antifluorite K2Te, biaxial ε∥ = +1%, (001) plane | PBE+D3 | electron effective mass m* 0.30 m0
Ta (space group Im-3m) | PW91 | volume per atom 18 Å^3/atom; vs experiment: volume 18.06 Å³/atom (diffraction)
antifluorite Rb2S (space group Fm-3m) | DFT (LDA) (remark: doubtful) | mh* (harmonic average over directions) 2.237 m0
gamma-TiAl, under biaxial strain of +3% in the (001) plane, other dimensions fixed | DFT-r2SCAN | ρλ figure of merit for basal-plane transport 8.767 10⁻¹⁶ Ω m² | ρλ product along [001] 11.03 10⁻¹⁶ Ω m² | E(ε) − E(0) 23.74 meV/atom | mean in-plane stress σ∥ (positive = tensile) 7.360 GPa
Mg3ZnO4 (space group Pm-3m) | SCAN | volume per atom 9 Å^3/atom
InGaN2 (space group I-42d) | PET-OMAD-S (machine-learned potential) (remark: without LO-TO splitting) | highest Γ-point phonon frequency 625 cm⁻¹
ZnTe, biaxial ε∥ = +0.5%, (111) plane | CHGNet 0.3.0 (machine-learned potential) | E(ε) − E(0) 0.206 meV/atom | mean in-plane stress σ∥ (positive = tensile) 0.239 GPa
anti-La2O3-type Mg3Sb2 | DFT-PBE | volume per atom 27 Å^3/atom; vs experiment: volume 26.18 Å³/atom (diffraction)
rutile GeO2 (space group P42/mnm), at 12 GPa | DFT-PBEsol (remark: without LO-TO splitting) | highest Γ-point phonon frequency 878 cm⁻¹; vs experiment: GeO2 (rutile, P42/mnm) at ambient pressure: highest zone-centre phonon 870 cm⁻¹ (single crystal, B2g, Raman)
InBPSb (space group R3m), under biaxial strain of +3% in the (0001) plane, other dimensions fixed | DFT-PBEsol | theoretical band gap Eg 0.4 eV
γ-TiCu (space group P4/nmm) | DFT-PBEsol | volume per atom 14 Å^3/atom; vs experiment: volume 14.22 Å³/atom (diffraction)
TaAs2 (space group I4/mmm) | DFT-PBEsol | second-order elastic constant C13 89.71 GPa | second-order elastic constant C33 284.6 GPa | second-order elastic constant C44 77.01 GPa | isotropically averaged Drude plasma energy 8.287 eV | ωp (basal plane) 8.400 eV | c-axis Drude plasma frequency 8.058 eV